First-principles data

formula & symmetry & system & functional & remark & result & experimental value \\
\hline
cubic AlCo3 & Fm-3m, #225 & - & MVS & - & density of states within about 0.2 eV of the Fermi level 0.854 states/eV per atom; mean Fermi velocity 3.090 10⁵ m/s; spin polarisation near the Fermi level -65.28 %; largest spin moment on one atom 2.022 μB & - \\
Li2LaLuTe4 & P2/m & - & GGA-PBEsol & without LO-TO splitting & highest zone-center phonon 230 cm⁻¹ & - \\
tetragonal Zn2LaP2 & I4/mmm, #139 & - & GGA-PBEsol & - & formation energy -0.69 eV per atom & - \\
hexagonal CuCeGe & P63/mmc, #194 & +1.6% biaxial strain in the (0001) plane & PET-OMat-S (machine-learned potential) & - & volume 20.8 Å³ per atom & unstrained CuCeGe (P63/mmc): volume = 20.97 Å³/atom (diffraction) \\
tetragonal SnAuNi & I4/mmm, #139 & -1.5% uniaxial strain along [100] & DFT-LDA & - & volume 16.6 Å³ per atom & - \\
wurtzite CdS & - & +1.5% uniaxial strain along [1-100], other dimensions held & r²SCAN & - & mean distance to the nearest neighbour 2.559 Å; shortest distance from Cd to its first shell of neighbours 2.559 Å; longest distance from Cd to its first shell of neighbours 2.564 Å & - \\
rhombohedral ZnCd4S4Se & R3m, #160 & - & LAK & - & calculated smallest direct gap 1.910 eV & - \\
cubic TaTi3N & Pm-3m, #221 & - & GGA-PBEsol & - & phonon-limited resistivity at 300 K 17.3 μΩ cm & - \\
LaY2In & P4/mmm & - & MACE-MPA-0 (machine-learned potential) & - & elastic constant C44 36.05 GPa; Poisson's ratio (Hill average) 0.280; longitudinal speed of sound in a polycrystal 3.671 km/s; transverse speed of sound in a polycrystal 2.031 km/s; elastic Debye temperature 215.0 K & - \\
rhombohedral In7P2As3Sb2 & R3m, #160 & -2.25% uniaxial strain along [1-100] & HSE & - & calculated band gap 0.00 eV & - \\
tetragonal NiMoGe2 & P4mm, #99 & - & r²SCAN & - & resistivity times mean free path, ρλ (in the basal plane) 8.045 10⁻¹⁶ Ω m²; resistivity times mean free path, ρλ (along c) 34.24 10⁻¹⁶ Ω m² & - \\
trigonal Zn2CaAs2 & P-3m1, #164 & - & GGA-PBEsol & - & bulk modulus 64 GPa & - \\
orthorhombic SO2 & P212121, #19 & at 8 GPa & vdW-DF-C09 & - & lowest optical phonon at the zone centre (negative if imaginary) 105.4 cm⁻¹ & - \\
orthorhombic Sn2GeSi & Fmm2, #42 & -0.5% biaxial strain in the (100) plane & DFT-LDA & - & density of states within about 0.2 eV of the Fermi level 0.120 states/eV per atom & - \\
trigonal GaTaTiC & P-3m1, #164 & -1.5% biaxial strain in the (0001) plane & DFT-LDA & - & density of states within about 0.2 eV of the Fermi level 0.277 states/eV per atom & - \\
trigonal Zn2AgAu2Ca & P-3m1, #164 & -1% biaxial strain in the (0001) plane & r²SCAN & - & lattice constant a 4.420 Å; lattice constant c 6.738 Å; density 9.799 g/cm³; mean distance to the nearest neighbour 2.710 Å; shortest distance from Ag to its first shell of neighbours 2.844 Å; longest distance from Ag to its first shell of neighbours 3.369 Å & - \\